Ti3In in Pm-3n; mBEEF; ΔHf: -0.2 eV per atom
Ga2ScSr in Amm2, orthorhombic; PBEsol; ΔHf: -0.4 eV per atom
GaInB3As5 in Cm; AM05 (remark: doubtful: it includes the strain energy of another functional's geometry); ΔHf: 0.1 eV per atom
PdFe2Nb2Ti in I4mm, tetragonal; LDA (remark: doubtful: it includes the strain energy of another functional's geometry); ΔHf: -0.3 eV per atom
ZnHg4Se4Te in Imm2, orthorhombic; PBEsol; ΔHf: -0.3 eV per atom
AlRu7 in Fm-3m, cubic; PET-OMat-S (machine-learned potential); ΔHf: 0.0 eV per atom
MnNi4 in I4/m; r²SCAN; ΔHf: -0.1 eV per atom
Sc3GeTe2 in Immm, orthorhombic; N12; ΔHf: -1.0 eV per atom
Cd2ICl3 in Cm, monoclinic; rVV10; ΔHf: -1.2 eV per atom
Co4NbTa3Si4 in P-43m, cubic; LDA; ΔHf: -0.7 eV per atom
Zn2CdMg2Se5 in R3m, rhombohedral; SCAN (remark: doubtful: it includes the strain energy of another functional's geometry); ΔHf: -1.0 eV per atom
LaGeNO2 in Imma, orthorhombic; HSE06; ΔHf: -1.9 eV per atom
Zn2Cu2LaMg in P-3m1, trigonal; rev-vdW-DF2; ΔHf: -0.2 eV per atom
SnHfO4 in C2/m, monoclinic; SevenNet-l3i5 (machine-learned potential) (remark: doubtful: it includes the strain energy of another functional's geometry); ΔHf: -2.3 eV per atom
GaIn2BSb2P2 in Pmm2, orthorhombic; AM05 (remark: doubtful: it includes the strain energy of another functional's geometry); ΔHf: 0.1 eV per atom
YK2O6Br in Fm-3m, cubic; r2SCAN+D3(BJ)-ATM; ΔHf: -1.5 eV per atom
MoNbSeTe3 in P3m1, trigonal; rVV10; ΔHf: -0.4 eV per atom
NbYO4 in I4_1/amd, tetragonal; PBEsol; ΔHf: -3.1 eV per atom
LuYLi2S4 in I-4m2, tetragonal; SCAN+rVV10; ΔHf: -2.2 eV per atom
PdFe4Nb in F-43m, cubic; OFR2; ΔHf: -0.1 eV per atom
Zn2Pd3CdMg2 in Immm, orthorhombic; PBEsol; ΔHf: -0.5 eV per atom
AlW2HfN4 in P3m1, trigonal; PBEsol; ΔHf: -0.7 eV per atom
zircon-type LuPO4; LAK; ΔHf: -3.3 eV per atom [experiment: formation enthalpy = -1956 kJ/mol (powder, 298.15 K, oxide-melt solution calorimetry)]
ZnMg4O5 in C2/m, monoclinic; AM05 (remark: doubtful: it includes the strain energy of another functional's geometry); ΔHf: -2.5 eV per atom
InRh2Ta2 in I4/mmm, tetragonal; r2SCAN+SOC (remark: doubtful: it includes the strain energy of another functional's geometry); ΔHf: -0.5 eV per atom
AlGa3In2N6 in P3m1, trigonal; MS1; ΔHf: -0.4 eV per atom
RuMoTaW in P4mm, tetragonal; HSE06 (remark: doubtful: it includes the strain energy of another functional's geometry); ΔHf: -0.2 eV per atom
CuAgSr2S4 in C2/m, monoclinic; r2SCAN+rVV10 (remark: doubtful: it includes the strain energy of another functional's geometry); ΔHf: -1.2 eV per atom
Sn2HfSiO8 in Cmm2; PBEsol; ΔHf: -2.4 eV per atom
RbMgInCl6 in P312; r²SCAN; ΔHf: -1.9 eV per atom
AlIn3As2Sb2 in Pmm2, orthorhombic; PET-OMAD-S (machine-learned potential); ΔHf: -0.1 eV per atom
SrCaPI in R3m; PBEsol; ΔHf: -1.5 eV per atom